Q: What does LDA give for CsPbI3 (space group No. 62)?
A: The cell volume per atom is 41.2 A^3/atom.
Experiment gives it a volume of 44.39 Å³/atom (293 K, diffraction).